DFT results

tungstenite (WS2) (P63/mmc), +1.5% (0001) biaxial strain by GFN1-xTB (tight binding) => lowest optical phonon at the zone centre (negative if imaginary) 21.85 cm⁻¹
GaIn3O6 (Pm) by DFT-PBEsol (remark: doubtful) => hole mass (harmonic mean over directions) 1.936 m_e
rhombohedral Sb2Te3 (R-3m), +2% (0001) biaxial strain by PBE+D3(BJ) => lattice constant a 4.357 Å, lattice constant c 29.23 Å, density 6.493 g/cm³, mean distance to the nearest neighbour 3.054 Å, shortest distance from Sb to its first shell of neighbours 3.025 Å, longest distance from Sb to its first shell of neighbours 3.166 Å [measured: unstrained Sb2Te3 (rhombohedral, R-3m): density = 6.5 g/cm³; unstrained Sb2Te3 (trigonal, R-3m): a = 4.252 Å]
WSTe, two-dimensional (2D) nanosheet, ε_biax = -1% in plane by Stillinger-Weber (force field) (remark: without LO-TO splitting) => highest zone-center phonon frequency 484 cm⁻¹
cubic GaAl3N4 (P-43m), +2% (001) biaxial strain by DFT-PBEsol => computed band gap 3.0 eV [measured: Al0.75Ga0.25N (alloy, wurtzite, P63mc): band gap = 5.25 eV (film, 300 K, deep-UV photoluminescence)]
monoclinic YGaAlN3 (C2/m) by DFT-PBEsol => density 5.730 g/cm³, mean distance to the nearest neighbour 2.072 Å, lattice constant a 14.48 Å, lattice constant b 3.110 Å, lattice constant c 6.093 Å, β of the conventional cell 106.0 °
orthorhombic Hf2NbTi5Si8 (Pmm2), +2.4% (010) biaxial strain by DFT (r2SCAN) => density of states within about 0.4 eV of the Fermi level 0.515 states/eV per atom, energy relative to the unstrained cell 8.925 meV/atom, mean in-plane stress, positive in tension 3.834 GPa
orthorhombic LuGaYN3 (Imm2), at 3 gigapascals by DFT-PBE => mean electron effective mass 0.34 electron masses
trigonal PtSeTe (P3m1), at 1 gigapascals by PBE+D3(BJ) (remark: without LO-TO splitting) => highest zone-center phonon frequency 191 cm⁻¹
monoclinic HfNb2GeO8 (Cm) by DFT (r2SCAN) (remark: doubtful) => hole mass (harmonic mean over directions) 2.863 m_e
monoclinic MnFePt (Cm) by PET-OMat-S (machine-learned potential) (remark: doubtful) => elastic Debye temperature 292.3 K
rhombohedral Ti4C3N (R-3m), (0001) biaxial strain, ε∥ = -2.25%, ε⊥ = 0 by DFT-PBE => mean distance to the nearest neighbour 2.110 Å, shortest distance from N to its first shell of neighbours 2.136 Å, longest distance from N to its first shell of neighbours 2.136 Å
trigonal Zn3S2Te (P3m1), +1% (0001) biaxial strain by DFT (LDA) => strain normal to the (0001) plane -0.619 %
CrCdSTe (P3m1), +0.5% uniaxial strain along [1-100] by DFT-PBEsol => lattice constant a 3.824 Å, lattice constant c 6.689 Å, density 6.373 g/cm³, mean distance to the nearest neighbour 2.634 Å, shortest distance from Te to its first shell of neighbours 2.728 Å, longest distance from Te to its first shell of neighbours 3.070 Å
Ca2CdZnS4 (P4/mmm) by DFT-PBE => density 3.759 g/cm³, mean distance to the nearest neighbour 2.772 Å, lattice constant a 5.544 Å, lattice constant c 5.550 Å, mean distance from the S site to its 6 nearest neighbours 2.773 Å
trigonal ScAlP2 (P3m1), at 2 gigapascals by GW (G0W0 from PBE) => computed smallest direct gap 2.692 eV
Pb2ZrTiO6 (P4/mmm) by LAK => volume 14 Å³ per atom
cubic Fe (Fm-3m), ferromagnetic (001) sheets with alternating magnetization by DFT-PBE => volume 11 Å³ per atom [measured: Fe (Fm-3m): volume = 11.58 Å³/atom (diffraction)]
w-BN, uniaxial strain ∥ [11-20]: +3%, transverse dimensions constant by DFT-PBEsol => lowest optical phonon at the zone centre (negative if imaginary) 464.5 cm⁻¹, mean electronic relative permittivity 4.672 [measured: unstrained BN (zincblende, F-43m): electronic permittivity = 4.46 (300 K)]
tetragonal MgZn2Te3 (P-4m2), under +6.75% shear between [100] and [001] by DFT-PBE => mean electron effective mass 0.12 electron masses
tetragonal MgLa6Si (P4/mmm) by DFT-PBEsol => density 6.284 g/cm³, mean distance to the nearest neighbour 3.373 Å, lattice constant a 4.909 Å, lattice constant c 9.714 Å, mean distance from the Si site to its 12 nearest neighbours 3.384 Å
monoclinic Ta2F (C2/m) by PET-MAD-S 1.6 (machine-learned potential) => volume 16 Å³ per atom
hexagonal HfSe2 (P63/mmc) by PBE+D3(BJ) => bulk modulus 40 GPa
monoclinic Ni4GeSi3 (Pm) by DFT-PBE => formation energy -0.4 eV per atom
cubic Zr4Co7Ge6 (Im-3m), (111) biaxial strain, ε∥ = +3.6%, ε⊥ = 0 by DFT-PBE => density of states within about 0.4 eV of the Fermi level 0.621 states/eV per atom, energy relative to the unstrained cell 42.94 meV/atom, mean in-plane stress, positive in tension 12.05 GPa
orthorhombic tridymite (SiO2) (C2221), +1.5% uniaxial strain parallel to [100] by WC => volume 14 Å³ per atom [measured: unstrained SiO2 (C2221): volume = 15.08 Å³/atom (diffraction)]
tetragonal Pb2ZrNbO6 (P4mm) by MACE-MPA-0 (machine-learned potential) (remark: without LO-TO splitting) => highest zone-center phonon frequency 635 cm⁻¹
rhombohedral MoSTe (R3m), (0001) biaxial strain, ε∥ = +3%, ε⊥ = 0 by GW (G0W0 from PBE) => computed smallest direct gap 1.526 eV
orthorhombic CoCu3 (Cmmm) by WC => net magnetic moment 0.3 μB per atom
Co2SiO4 (Fd-3m), spins alternating (001) planes by DFT-PBE (remark: doubtful) => density of states within about 0.4 eV of the Fermi level 0.776 states/eV per atom
NaLiY2Se4 (Cm), on the lattice of NaLiY2S4 by DFT (LDA) => hole mass (harmonic mean over directions) 0.359 m_e
MnFe4Ni11 (Cm) by MEAM (force field) (remark: without LO-TO splitting) => highest zone-center phonon frequency 297 cm⁻¹